DFT results

[optB86b-vdW on r2SCAN geometries] TiSi₂ (space group Fddd), Zn solute, rich limits from the elemental reference phases or the onset of spontaneous vacancy formation, neglecting secondary compound phases (remark: not checked against measurements): equilibrium Ea for interstitial diffusion from the ground-state site, Ti-rich = 2.96 eV, equilibrium Ea for interstitial diffusion from the ground-state site, Si-rich = 2.14 eV
[r2SCAN] Pb (space group Fm-3m), coherent twin boundary with (111) as the twin plane (remark: not checked against measurements): planar fault energy = 25.4 mJ/m², unrelaxed fault energy = 27.4 mJ/m²
[r2SCAN] Zr₂Al₃ (space group Fdd2), cell edges c, a, b in order of increasing length: cell length a = 9.594 Å, unit cell dimension b = 13.949 Å, unit cell dimension c = 5.565 Å [experimental value: a = 9.601, b = 13.906, c = 5.574 Å (on the paper's own axes)]
[HSE06-D3(BJ)//r2SCAN+rVV10] clean Si₀.₇₅Ge₀.₂₅(001)-(2×1) at the in-plane lattice constant of Si (−1.0% strain), reaction GeH4(g) → GeH3* + H* (dissociative adsorption) at the two atoms of one dimer (bare Ge and bare Ge), 2.36 nm² slab cell (remark: not checked against measurements; one random arrangement of the alloy): precursor-state adsorption energy before reaction (negative = bound) = -0.54 eV, reaction energy with the separated reactants as the zero of energy, to the product = -1.80 eV